At the DFT (PBEsol) level, NiAs-type MoN (+1.5% (0001) biaxial strain) shows a unit cell dimension a of 2.875 Å, a length of lattice vector c of 5.591 Å, a density of 9.123 g/cm^3, a mean NN distance of 2.170 Å, a shortest N–neighbor distance in the first coordination shell of 2.170 Å and a d$_{max}$ from N to its first coordination shell of 2.170 Å. In the lab, unstrained MoN (hexagonal) shows a density of 9.18 g/cm³ (theoretical density).
At the DFT-LDA level, 1T-NiTe$_{2}$ [P-3m1, trigonal] shows an atomic volume of 21.4 A^3/atom. Measurements on NiTe2 (P-3m1) find a volume of 22.94 Å³/atom (diffraction).
At the DFT (PBEsol) level, Zn4S3Se [Pm] shows an atomic volume of 20.0 A^3/atom.
At the DFT (PBE) level, Ba2BiTaSe6 [Fm-3m] shows a heat of formation of -1.01 eV per atom.
At the GFN1-xTB (tight binding) level, Ga$_{5}$SbAs$_{6}$ [Pmm2, orthorhombic] shows an atomic volume of 24.9 A^3/atom.
At the GFN1-xTB (tight binding) level, wurtzite InN (+0.5% (11-20) biaxial strain) shows a lowest optical phonon frequency at Γ (imaginary shown as negative) of 68.11 cm-1.
According to DFT (PBEsol), HfVNbN3 [Imm2] (at 16 GPa) has an atomic volume of 9.8 A^3/atom.
According to DFT (PBEsol), BAl$_{3}$P$_{2}$As$_{2}$ [P3m1, trigonal] (remark: doubtful) has a mean high-frequency relative permittivity of 10.08 and a directionally averaged long-wavelength refractive index of 3.175.
According to PET-OMat-S (machine-learned potential), ordered Ba$_{0.5}$Sr$_{0.5}$O [R-3m, rhombohedral] (-1.2% (11-20) biaxial strain) has a strain energy per atom of 2.734 meV atom⁻¹ and a mean in-plane stress σ$_{∥}$ (positive = tensile) of -1.844 GPa.
At the PBE0@PBE level, NaAuF$_{4}$ [I4/mcm, tetragonal] ((110) in-plane biaxial strain of +2%, no out-of-plane cell relaxation) shows a calculated band gap of 4.90 eV.
At the DFT (PBE) level, TaI$_{4}$ [P4/mcc, tetragonal] shows a heat of formation of -0.51 eV per atom.
According to LAK, NaInClI [P4/mmm, tetragonal] has a calculated band gap of 1.17 eV.
According to DFT (PBEsol), Hf$_{2}$ZrSiO$_{8}$ [I-4m2, tetragonal] (-1.5% (001) biaxial strain) has a conduction-band effective mass of 0.56 m₀.
According to DFT (PBEsol), a 2D sheet of BiAsSe$_{2}$Te has a mean NN distance of 2.732 Å, a vertical distance between the top and bottom atoms of 7.045 Å, a unit cell dimension a of 4.012 Å, a b-axis lattice constant of 7.026 Å and an As-site bond length averaged over the 6 nearest neighbours of 2.823 Å.
According to optB88-vdW, ordered Ge$_{0.75}$Si$_{0.25}$O$_{2}$ [R-3, rhombohedral] has a calculated band gap of 1.67 eV.
At the GFN1-xTB (tight binding) level, TaMo$_{3}$S$_{6}$Se$_{2}$ [Imm2, orthorhombic] ([100] axis strained uniaxially by -2%) shows an average DOS within approximately ±0.4 eV of the Fermi level of 0.356 states/eV per atom.